Computed values

Task: estimate the GGA-PBEsol result for zinc aluminate spinel (space group Fd-3m, No. 227).
Answer: a-axis length 8.098 angstrom, density 4.587 g cm⁻³ and average nearest-neighbor distance 1.922 angstrom
In experiments on it, a = 8.089 Å (spinel, powder) and the density is 4.6 g/cm³ (gahnite, cubic spinel, mineral, specific gravity).

Q: What does PBE+D3(BJ) give for HfTi4Se10 (space group P-3m1) (-1.2% biaxial strain in the (0001) plane)?
A: The a-axis length is 3.491 angstrom, the cell parameter along the c axis is 29.57 angstrom, the density is 6.168 g cm⁻³, the average nearest-neighbor distance is 2.560 angstrom, the minimum first-shell distance around Ti is 2.542 angstrom and the largest Ti–ligand distance in the first coordination shell is 2.543 angstrom.

Q: What does PBE+U give for orthorhombic lanthanum orthochromite?
A: The a-axis length is 5.599 angstrom, the unit cell dimension b is 7.877 angstrom and the cell parameter along the c axis is 5.562 angstrom.
Measurements on it find a = 5.508, b = 5.472, c = 7.748 Å (orthorhombic perovskite, ceramic, 300 K, Pbnm setting, synchrotron powder XRD, on the paper's own axes).

Task: estimate the GGA-PBEsol result for MnCo6Pt (space group P4/mmm) (+2% uniaxial strain along [110]) (remark: doubtful).
Answer: a-axis length 3.566 angstrom, cell parameter along the c axis 6.981 angstrom, density 11.29 g cm⁻³, average nearest-neighbor distance 2.457 angstrom, minimum first-shell distance around Mn 2.444 angstrom and largest Mn–ligand distance in the first coordination shell 2.545 angstrom

Q: What does GGA-PBEsol give for Li2NbBiO6 (space group R3, No. 146) (R3 order with 46% unlike pairs)?
A: The a-axis length is 5.346 angstrom, the cell parameter along the c axis is 14.29 angstrom, the density is 5.800 g cm⁻³ and the average nearest-neighbor distance is 2.015 angstrom.

Q: What does r²SCAN give for MgCuO2 (space group P-6m2, No. 187) (+1% biaxial strain in the (0001) plane)?
A: The a-axis length is 3.540 angstrom, the cell parameter along the c axis is 4.042 angstrom, the density is 4.536 g cm⁻³ and the (0001) out-of-plane strain is -0.671 %.

Q: What does PBE+U give for BaCoFeF7 (space group C2, No. 5)?
A: The a-axis length is 10.98 angstrom, the unit cell dimension b is 10.04 angstrom, the cell parameter along the c axis is 5.689 angstrom and the angle between the a and c axes of the conventional cell is 117.8 degrees.

Task: estimate the LDA result for ZrSi5N8 (space group I-4) (+0.75% biaxial strain in the (001) plane).
Answer: a-axis length 6.698 angstrom, cell parameter along the c axis 6.461 angstrom, density 3.938 g cm⁻³, average nearest-neighbor distance 1.749 angstrom, minimum first-shell distance around Si 1.698 angstrom and largest Si–ligand distance in the first coordination shell 1.806 angstrom

Task: estimate the GGA-PBE result for MnFeNi2 (space group Pmmm, No. 47) (-1.2% uniaxial strain along [001]).
Answer: a-axis length 2.624 angstrom, unit cell dimension b 3.453 angstrom, cell parameter along the c axis 5.205 angstrom, density 8.035 g cm⁻³, average nearest-neighbor distance 2.523 angstrom and minimum first-shell distance around Ni 2.517 angstrom

Task: estimate the GGA-PBEsol result for ZrW3TiC5 (space group R3m, No. 160) (+1.2% biaxial strain in the (0001) plane).
Answer: a-axis length 3.151 angstrom, cell parameter along the c axis 37.59 angstrom, density 11.56 g cm⁻³, average nearest-neighbor distance 2.188 angstrom, minimum first-shell distance around Zr 2.277 angstrom and largest Zr–ligand distance in the first coordination shell 2.319 angstrom

Q: What does GGA-PBEsol give for C38-type manganese aluminum germanide?
A: The a-axis length is 3.860 angstrom, the cell parameter along the c axis is 5.830 angstrom, the density is 5.908 g cm⁻³ and the average nearest-neighbor distance is 2.512 angstrom.
In the lab, it shows a = 3.914, c = 5.933 Å (Cu2Sb type) and a density of 5.65 g/cm³ (tetragonal).

Q: What does PBE+D3(BJ) give for In3GaSe2S2 (space group P3m1)?
A: The a-axis length is 3.888 angstrom, the cell parameter along the c axis is 16.21 angstrom, the density is 4.979 g cm⁻³, the average nearest-neighbor distance is 2.553 angstrom, the minimum first-shell distance around Ga is 2.511 angstrom and the largest Ga–ligand distance in the first coordination shell is 2.628 angstrom.

Q: What does GGA-PBEsol give for V3Mn3Sn2 (space group Pm, No. 6) (+1% uniaxial strain along [010]) (remark: doubtful)?
A: The a-axis length is 5.317 angstrom, the unit cell dimension b is 4.305 angstrom, the cell parameter along the c axis is 5.399 angstrom, the density is 8.186 g cm⁻³, the average nearest-neighbor distance is 2.416 angstrom and the minimum first-shell distance around V is 2.261 angstrom.

Q: What does GGA-PBEsol give for lanthanum scandium oxide (LaScO3) (space group I4/mcm, No. 140)?
A: The a-axis length is 5.651 angstrom, the cell parameter along the c axis is 8.102 angstrom, the density is 5.953 g cm⁻³, the average nearest-neighbor distance is 2.137 angstrom, the minimum first-shell distance around La is 2.466 angstrom and the largest La–ligand distance in the first coordination shell is 2.466 angstrom.
In the lab, LaScO3 (perovskite, Pnma) shows a density of 5.786 g/cm³ (from unit-cell volume).

Task: estimate the GGA-PBE result for chalcopyrite beryllium silicon nitride (space group I-42d, No. 122) (-1.2% uniaxial strain along [001]).
Answer: a-axis length 4.089 angstrom, cell parameter along the c axis 8.069 angstrom, density 3.205 g cm⁻³, average nearest-neighbor distance 1.758 angstrom, minimum first-shell distance around Be 1.774 angstrom and largest Be–ligand distance in the first coordination shell 1.774 angstrom
In experiments on unstrained BeSiN2 (wurtzite, P63mc), the density is 3.24 g/cm³ (X-ray density).

Q: What does GGA-PBEsol give for Cu2InGaO4 (space group P-3m1, No. 164) (at 9 GPa)?
A: The a-axis length is 3.053 angstrom, the cell parameter along the c axis is 11.49 angstrom, the density is 6.724 g cm⁻³, the average nearest-neighbor distance is 1.873 angstrom, the minimum first-shell distance around Ga is 2.005 angstrom and the largest Ga–ligand distance in the first coordination shell is 2.005 angstrom.

Task: estimate the PBE+U result for K2CoV2O7 (space group P-421m, No. 113).
Answer: a-axis length 8.578 angstrom and cell parameter along the c axis 5.718 angstrom
In the lab, it shows a = 8.457, c = 5.573 Å (powder X-ray diffraction).

Q: What does GGA-PBE give for TaNbCN (space group Cm, No. 8) (-2.4% uniaxial strain along [100])?
A: The a-axis length is 7.557 angstrom, the unit cell dimension b is 3.020 angstrom, the cell parameter along the c axis is 5.163 angstrom, the density is 11.19 g cm⁻³, the average nearest-neighbor distance is 2.196 angstrom and the minimum first-shell distance around Nb is 2.216 angstrom.

Q: What does GGA-PBE give for Ni3S2 (space group R32) (-3% biaxial strain in the (0001) plane)?
A: The a-axis length is 5.551 angstrom, the cell parameter along the c axis is 7.313 angstrom, the density is 6.131 g cm⁻³, the average nearest-neighbor distance is 2.196 angstrom, the minimum first-shell distance around Ni is 2.196 angstrom and the largest Ni–ligand distance in the first coordination shell is 2.542 angstrom.
When unstrained Ni3S2 (R32) is measured, the density is 5.87 g/cm³. When unstrained Ni3S2 (heazelwoodite, rhombohedral, R32) is measured, a = 5.746, c = 7.134 Å.

Q: What does r2SCAN+D3(BJ) give for In2Ge4O11 (space group P-1, No. 2)?
A: The a-axis length is 5.603 angstrom, the unit cell dimension b is 5.705 angstrom, the cell parameter along the c axis is 9.556 angstrom, the density is 4.351 g cm⁻³ and the average nearest-neighbor distance is 1.784 angstrom.

Task: estimate the r2SCAN+D3(BJ) result for Mo3ReS8 (space group Pmm2, No. 25) (+0.8% biaxial strain in the (010) plane).
Answer: a-axis length 3.188 angstrom, unit cell dimension b 12.23 angstrom, cell parameter along the c axis 5.545 angstrom, density 5.609 g cm⁻³, average nearest-neighbor distance 2.394 angstrom and minimum first-shell distance around Re 2.363 angstrom

Q: What does GGA-PBE give for GaAl2PAs2 (space group P3m1, No. 156)?
A: The a-axis length is 4.001 angstrom, the cell parameter along the c axis is 9.808 angstrom, the density is 3.719 g cm⁻³ and the average nearest-neighbor distance is 2.434 angstrom.

Q: What does GGA-PBEsol give for rutile-type silicon(IV) oxide?
A: The a-axis length is 4.194 angstrom, the cell parameter along the c axis is 2.683 angstrom, the density is 4.228 g cm⁻³ and the average nearest-neighbor distance is 1.768 angstrom.
As measured, SiO2 (P42/mnm) has a = 4.178 Å (stishovite, 296 K, X-ray diffraction) and a density of 4.28 g/cm³ (stishovite, calculated from X-ray cell).

Task: estimate the GGA-PBEsol result for PbTiTa2Se8 (space group Cm).
Answer: a-axis length 18.62 angstrom, unit cell dimension b 4.992 angstrom, cell parameter along the c axis 6.898 angstrom, density 6.514 g cm⁻³, average nearest-neighbor distance 2.460 angstrom and angle between the a and c axes of the conventional cell 96.90 degrees

Q: What does GGA-PBEsol give for rock-salt indium(II) telluride (at 4 GPa)?
A: The a-axis length is 6.019 angstrom, the density is 7.382 g cm⁻³ and the average nearest-neighbor distance is 3.010 angstrom.
In the lab, InTe (I4/mcm) at ambient pressure shows a density of 6.29 g/cm³ (298 K). In the lab, InTe (NaCl type, Fm-3m) shows a = 6.16 Å (made at high pressure and temperature).

Task: estimate the GGA-PBEsol result for Mo3C2 (space group P63/mmc) (at 8 GPa).
Answer: a-axis length 3.029 angstrom, cell parameter along the c axis 14.54 angstrom, density 8.961 g cm⁻³, average nearest-neighbor distance 2.076 angstrom and average distance from the Mo site to its first coordination shell 2.115 angstrom
Measurements on Mo3C2 (η (hexagonal), P63/mmc) at ambient pressure find a = 3.02, c = 14.7 Å (quenched from melt, 40 at.% total C, X-ray diffraction).

Task: estimate the rev-vdW-DF2 result for WMoTe4 (space group P-6m2).
Answer: a-axis length 3.549 angstrom, cell parameter along the c axis 14.11 angstrom, density 8.526 g cm⁻³, average nearest-neighbor distance 2.741 angstrom, minimum first-shell distance around Mo 2.738 angstrom and largest Mo–ligand distance in the first coordination shell 2.738 angstrom

Q: What does PBE+D3(BJ) give for HfSn3S8 (space group P2/m, No. 10) (-0.5% biaxial strain in the (001) plane)?
A: The a-axis length is 6.321 angstrom, the unit cell dimension b is 3.626 angstrom, the cell parameter along the c axis is 11.65 angstrom, the density is 4.920 g cm⁻³, the average nearest-neighbor distance is 2.560 angstrom and the minimum first-shell distance around Sn is 2.559 angstrom.

Q: What does GGA-PBEsol give for GeSiN2O (space group Cc, No. 9)?
A: The a-axis length is 9.148 angstrom, the unit cell dimension b is 5.646 angstrom, the cell parameter along the c axis is 4.991 angstrom, the density is 3.729 g cm⁻³, the average nearest-neighbor distance is 1.699 angstrom and the angle between the a and c axes of the conventional cell is 90.69 degrees.

Q: What does GGA-PBEsol give for Ti7IrSi8 (space group Pm, No. 6) (-0.5% biaxial strain in the (001) plane)?
A: The a-axis length is 4.916 angstrom, the unit cell dimension b is 3.671 angstrom, the cell parameter along the c axis is 12.66 angstrom, the density is 5.469 g cm⁻³, the average nearest-neighbor distance is 2.460 angstrom and the minimum first-shell distance around Ti is 2.497 angstrom.

Q: What does GGA-PBEsol give for KLaTi2O6 (space group Amm2, No. 38)?
A: The a-axis length is 7.801 angstrom, the unit cell dimension b is 5.495 angstrom, the cell parameter along the c axis is 5.496 angstrom, the density is 5.212 g cm⁻³, the average nearest-neighbor distance is 2.079 angstrom and the minimum first-shell distance around O is 1.900 angstrom.

Q: What does PBE+U give for Cs4MnGe2O7 (space group P-1, No. 2)?
A: The a-axis length is 6.838 angstrom, the unit cell dimension b is 7.608 angstrom and the cell parameter along the c axis is 7.764 angstrom.